Within HISS, the (11-20) face of cesium hexafluoroiodate(V) [No. 148] (12.2 Å thick film) is found to have a theoretical minimum direct energy gap of 5.790 eV.
The (110) surface of Fr2NaAlCl6 [Fm-3m] (10.9 Å film) was studied in HSE06, where its theoretical minimum direct energy gap equals 4.983 eV.
Within GW (G₀W₀@HSE06), a two-dimensional (2D) nanosheet of MoSeTe [No. 186] (thickness of 2 layers) is found to have a theoretical minimum direct energy gap of 1.336 eV.
Bi2OS2 [No. 12] was studied in LDA, where its theoretical minimum direct energy gap equals 1.444 eV. Measurements on Bi2OS2 (P4/nmm) find an optical gap of 0.99 eV (from a Tauc plot that assumes a direct transition, at an unstated temperature, by diffuse reflectance, on a powder).
the YAgSe2(11-20) surface [No. 164] (16.1 Å thick film) was studied in mBEEF, where its theoretical minimum direct energy gap equals 1.994 eV.
Within LDA, a sheet of BiSbSeTe2 [Cm] (2 layers) is found to have a theoretical minimum direct energy gap of 0.443 eV.
CsTl4I5 [Immm] was studied in r2SCAN, where its theoretical minimum direct energy gap equals 2.941 eV.
Within HSE06, the PtGeTe(001) surface [No. 198] (12.5 Å thick film) is found to have a theoretical minimum direct energy gap of 0.379 eV.
The (10-11) surface of CaSnO3 [R-3] (13.6 Å film) was studied in HSE06, where its theoretical minimum direct energy gap equals 3.808 eV.
the potassium trichloride(001) surface [No. 2] (22.8 Å thick film) was studied in HSEsol, where its theoretical minimum direct energy gap equals 3.675 eV.
Within HSE06+D3, a sheet of TiMo2S3Se3 [Cm] (2 layers) is found to have a theoretical minimum direct energy gap of 0.845 eV.
Within rev-vdW-DF2, the Ba4GeBr4(001) surface [No. 12] (10.0 Å thick film) is found to have a theoretical minimum direct energy gap of 0.578 eV.
A (101) film of CaCl2 (about 14 Å thick, with I for the outermost Cl) was studied in HISS, where its theoretical minimum direct energy gap equals 5.312 eV.
Within HSE06, the ordered CdSe0.4Te0.6(100) surface [No. 44] (6.7 Å thick film) is found to have a theoretical minimum direct energy gap of 2.247 eV.
Within N12-SX, the ordered In0.25Al0.75P0.5Sb0.5(11-20) surface [No. 160] (10.5 Å thick film) is found to have a theoretical minimum direct energy gap of 1.578 eV.
A two-dimensional (2D) nanosheet of ordered Sn0.6Ge0.4S0.4Se1.6 [No. 8] (1-layer slab) was studied in sX-LDA, where its theoretical minimum direct energy gap equals 0.772 eV.
Within HSE06, Ca2BiF [No. 129] is found to have a theoretical minimum direct energy gap of 1.730 eV.
A sheet of Ga2SeS [R3m] (4 layers) was studied in HSE06@PBE, where its theoretical minimum direct energy gap equals 2.045 eV.
the Pb4SnS3Se2(100) surface [No. 44] (8.4 Å thick film) was studied in revTPSS, where its theoretical minimum direct energy gap equals 1.259 eV.
Within HISS+SOC, the α-sodium monouranate(100) surface (11.4 Å thick film) is found to have a theoretical minimum direct energy gap of 4.265 eV.
Within HSE12, Mg3Zn3S5Se [No. 8] is found to have a theoretical minimum direct energy gap of 3.973 eV and a harmonic average of the effective mass of holes over crystal directions of 0.520 m_e.
A two-dimensional (2D) nanosheet of Cu2CrS4 [No. 121] (thickness of 3 layers) was studied in r2SCAN-L, where its theoretical minimum direct energy gap equals 0.704 eV.
the strontium hexafluorogermanate(11-20) surface [No. 166] (3.6 Å thick film) was studied in r2SCAN, where its theoretical minimum direct energy gap equals 7.195 eV.
Within HSE06, the strontium selenate(001) surface [No. 63] (11.3 Å thick film) is found to have a theoretical minimum direct energy gap of 6.278 eV.
Cd3S2Te [No. 156] was studied in HISS+SOC, where its theoretical minimum direct energy gap equals 0.752 eV.
the Nb3VN4(11-20) surface [No. 156] (4.7 Å thick film) was studied in HSE06, where its theoretical minimum direct energy gap equals 0.465 eV.
A sheet of Bi5SbSe2Te7 [Cm] (2 layers) was studied in HISS, where its theoretical minimum direct energy gap equals 1.042 eV.
Within HSE06, the ordered In0.25Al0.75As0.75Sb0.25(11-20) surface [No. 160] (10.4 Å thick film) is found to have a theoretical minimum direct energy gap of 1.650 eV.
The (100) surface of NaCa3Bi2H [Immm] (9.2 Å film) was studied in HSE06, where its theoretical minimum direct energy gap equals 0.406 eV.
Within HSE06@PBE, the KCNSe(010) surface [No. 57] (10.0 Å thick film) is found to have a theoretical minimum direct energy gap of 4.625 eV.
Within HISS, the LaO2(010) surface [No. 38] (5.6 Å thick film) is found to have a theoretical minimum direct energy gap of 4.725 eV.
A two-dimensional (2D) nanosheet of WSeTe [No. 59] (1-layer slab) was studied in optB86b-vdW, where its theoretical minimum direct energy gap equals 1.216 eV.